crystal & symmetry & system & theory & V/N [Å³/atom] & measured \\
\hline
SnPd$_4$ & Cmmm & - & TM & 17.2 & - \\
ZnSnTe$_2$ & R3m & at 1 GPa & rVV10 & 32.9 & - \\
Zr$_2$MoN & Immm & - & PET-MAD-S 1.6 (machine-learned potential) & 16.4 & - \\
LaScPt2Zn & F222 & - & PBEsol+U & 20.3 & - \\
InRu$_2$Y$_3$ & P4/mmm & -2% biaxial strain in the (110) plane & HSE06 & 21.3 & - \\
Cd2SnO4 & C2/m & - & r2SCAN & 13.3 & Cd2SnO4 (Pbam): volume 12.51 Å³/atom (diffraction) \\
Cs2AgBiBr6 & Fm-3m & - & HSE06 & 37.1 & - \\
Cu2Tl2STe3 & C2 & - & HSE06 & 29.0 & - \\
Sc$_2$AgRbS$_4$ & P$\bar{6}$m2 & - & PBEsol & 21.0 & - \\
MgLiP & R$\bar{3}$m & - & PET-OMAD-S (machine-learned potential) & 17.9 & - \\
RhAlMo$_2$ & I4/mmm & - & r2SCAN+rVV10 & 14.6 & - \\
GaPd$_2$Mg$_6$ & P$\bar{3}$m1 & - & HSE06 & 18.3 & - \\
monoclinic NiP$_2$ & - & +3% biaxial strain in the (010) plane & vdW-DF-cx & 15.2 & unstrained NiP2 (C2/c): volume 14.59 Å³/atom (diffraction) \\
MgPb$_2$SSe$_2$ & Imm2 & -0.75% uniaxial strain along [100] & r2SCAN & 25.5 & - \\
ordered Mg$_{0.5}$Cd$_{0.25}$Zn$_{0.25}$Se & Amm2 & - & r2SCAN+D3(BJ) & 25.6 & - \\
TiBiTe2 & P-6m2 & - & r2SCAN & 29.8 & - \\
GaSe & C2/m & - & LDA & 23.3 & GaSe (P63/mmc): volume 24.13 Å³/atom (diffraction) \\
ordered La$_3$N$_2$Se$_{0.5}$S$_{0.5}$ & C2/m & - & MACE-MPA-0 (machine-learned potential) & 21.2 & - \\
SnSiS4 & I-4 & - & HSE06 & 25.8 & - \\
Ag2ZnSnS4 & I-42m & - & r2SCAN & 22.9 & - \\
Ag2CdVTe4 & I-42m & - & r2SCAN & 31.9 & - \\
AgCuZr$_4$ & P4/mmm & - & MACE-MPA-0 (machine-learned potential) & 20.5 & - \\
ordered Hg$_{0.5}$Zn$_{0.5}$Se$_{0.5}$S$_{0.5}$ & Cc & - & HSE06 & 24.3 & - \\
GaAl7N4P4 & R3m & - & r2SCAN & 15.1 & - \\